Computed values

cubic InN, (110) face, 10.6-Å-thick slab by DFT (PBE) → calculated Eg^dir 0.442 eV; vs experimental value: bulk InN (zincblende, F-43m): band gap 0.61 eV (direct)
SiS2, (110) film, about 14 Å thick, with Se for the outermost S by HSE06 hybrid DFT → calculated Eg^dir 3.155 eV
MgZnO2 (space group P4/mmm), (110) surface, 6.4 Å film by HSE06 hybrid DFT → calculated Eg^dir 3.997 eV; vs experimental value: MgZnO2 (alloy, P63mc): band gap 4.5 eV (film)
bulk Janus 3R-MoSSe, sheet, 1L by optB86b-vdW → calculated Eg^dir 1.680 eV
monoclinic ordered MoSe1.25S0.75 (space group Cm, #8) by HSE06@PBE → calculated Eg^dir 1.865 eV
hexagonal ordered In0.5Ga0.5Se (space group P63mc, #186) by HSE06@PBE → calculated Eg^dir 1.064 eV
monoclinic ordered Hf0.5Zr0.5O2 (space group P21/m, #11), (010) face, 7.2-Å-thick slab by HSE06@PBE → calculated Eg^dir 5.487 eV
AlTaO4 (space group I41md), (110) surface, 9.2 Å film by HSE06@PBE → calculated Eg^dir 5.002 eV
rhombohedral ordered Mg0.25Zn0.75O (space group R-3m, #166) by HSE03 → calculated Eg^dir 2.981 eV; vs experimental value: Mg0.25Zn0.75O (alloy, P63mc): band gap 3.83 eV (film, optical absorption)
t-HfO2, (100) face, 7.1-Å-thick slab by HSE06@PBE → calculated Eg^dir 5.593 eV; vs experimental value: bulk HfO2 (monoclinic, P21/c): smallest direct gap 5.61 eV (powder, 300 K, diffuse reflectance)
tetragonal Bi2O2Se (space group I4/mmm, #139), (101) face, 3.7-Å-thick slab by HSE06@PBE → calculated Eg^dir 2.804 eV
monoclinic BiSbSeTe2 (space group P2/m, #10) by HSE03 → calculated Eg^dir 0.346 eV
fluorite-type SrCl2, (111) face, 16.0-Å-thick slab by PBE+D4 → calculated Eg^dir 5.535 eV; vs experimental value: bulk SrCl2 (Fm-3m): band gap 7.5 eV (Cl K and L2)
orthorhombic Ga2InAs3 (space group Imm2, #44), (100) face, 4.1-Å-thick slab by PBE0@PBE → calculated Eg^dir 3.041 eV
Cs2O6BrCl (space group Cm), (010) surface, 9.6 Å film by HSE06@PBE → calculated Eg^dir 5.790 eV
B2 KCl, (110) face, 13.6-Å-thick slab by HSE06@PBE → calculated Eg^dir 5.463 eV; vs experimental value: bulk KCl (Fm-3m): band gap 8.5 eV